DFT results

NbFePt2 [P4/mmm], on the lattice of NbZnPt2 by r2SCAN meta-GGA → lowest optical phonon frequency at Γ (imaginary shown as negative) 72.82 1/cm
ordered Cs0.4Li0.6At [C2/m], +1.2% biaxial strain in the (100) plane by HSE06 hybrid DFT → atomic volume 43.6 Å^3/atom
ordered Mg0.4Cd0.6S0.6Te0.4 [R3m], +1.6% uniaxial strain along [11-20], other dimensions held by GGA-PBEsol (remark: doubtful: the gap is so narrow that the bands may be crossed or inverted) → calculated lowest direct bandgap 0.121 eV
trigonal BaSi2 [P-3m1], -2.4% uniaxial strain along [11-20], other dimensions held by GGA-PBEsol → bulk resistivity at room temperature 25.8 μΩ·cm
K2CuIrH6 [P-3m1], +1% biaxial strain in the (0001) plane, other dimensions held by GW (G0W0 from r2SCAN) → calculated lowest direct bandgap 3.298 eV
YCu3Al2 [P6/mmm] by GGA-PBEsol → atomic volume 15.5 Å^3/atom
Zn2Pt5Cu [I4/mmm] by GGA-PBEsol (remark: doubtful) → density of states within about 0.2 eV of the Fermi energy 0.574 states/eV per atom
CsPd2H [Fd-3m] by GGA-PBEsol → Poisson's ratio (Voigt–Reuss–Hill average) 0.364, longitudinal sound velocity v_l (polycrystalline) 3.433 km/s, polycrystalline shear wave velocity 1.589 km/s, Θ_D (elastic) 203.8 K
TlSbTeO6 [P312], -2% biaxial strain in the (0001) plane by GGA-PBEsol → static relative permittivity 11.2
D022 TaPd3 [I4/mmm] by GGA-PBEsol → atomic volume 14.9 Å^3/atom; vs experiment: volume = 15.01 Å³/atom (diffraction)
aluminum monoxycarbide (Al2CO) [P-4m2], +4.5% biaxial strain in the (001) plane, other dimensions held by r2SCAN meta-GGA → mean NN distance 1.986 Å, shortest C nearest-neighbour distance 1.973 Å, d_max from C to its first coordination shell 1.973 Å
Sc3Cu2Zn [P4/mmm] by r2SCAN meta-GGA → cell length a 3.251 Å, unit-cell edge length c 9.910 Å, mass density 5.190 g cm⁻³, mean NN distance 2.811 Å, shortest Cu nearest-neighbour distance 2.790 Å, d_max from Cu to its first coordination shell 2.827 Å
Cs2Rb2Au2HCl [P2/m] by AM05 (remark: doubtful: it includes the strain energy of another functional's geometry) → E_form -0.55 eV/atom
wadsleyite (magnesium orthosilicate) by r2SCAN+D3(BJ) → atomic volume 9.5 Å^3/atom; vs experiment: volume = 9.61 Å³/atom (diffraction)
RbTcF6 [Fm-3m] by r2SCAN meta-GGA → E_form -2.44 eV/atom
RbLi2YCl6 [R-3], at 4 GPa by r2SCAN meta-GGA → volume change -15.44 %
titanium monosilicide (TiSi) [P6_3/mmc] by HSE06 hybrid DFT (remark: without LO-TO splitting) → ω_max(Γ) 438 1/cm
HfTa3C2N2 [P3m1] by GGA-PBEsol → bulk elastic modulus 304 GPa
HfNbTa2Ge2 [Cmcm] by GGA-PBEsol → lowest optical phonon frequency at Γ (imaginary shown as negative) -49.16 1/cm
Ba2YLuO5 [P1] by r2SCAN+D3(BJ)-ATM (remark: doubtful) → hole eff. mass (directional harmonic avg.) 0.965 m0
ordered Hf0.5Zr0.25Ti0.25N [P-6m2] by PET-MAD-S 1.6 (machine-learned potential) → lowest optical phonon frequency at Γ (imaginary shown as negative) 88.87 1/cm
OsOCl2 [Immm] by HSE06+D3(BJ) → density of states within about 0.2 eV of the Fermi energy 0.172 states/eV per atom, mean Fermi velocity ⟨v_F⟩ 10.33 10⁵ m/s
BaZn3Si [R3m], on the lattice of BaAu3Si by r2SCAN meta-GGA (remark: doubtful) → density of states within about 0.2 eV of the Fermi energy 0.533 states/eV per atom
PtTe2 [P-3m1], +1% uniaxial strain along [11-20] by HSE12+SOC → atomic volume 25.7 Å^3/atom; vs experiment: unstrained PtTe2 (P-3m1): volume = 24.43 Å³/atom (diffraction)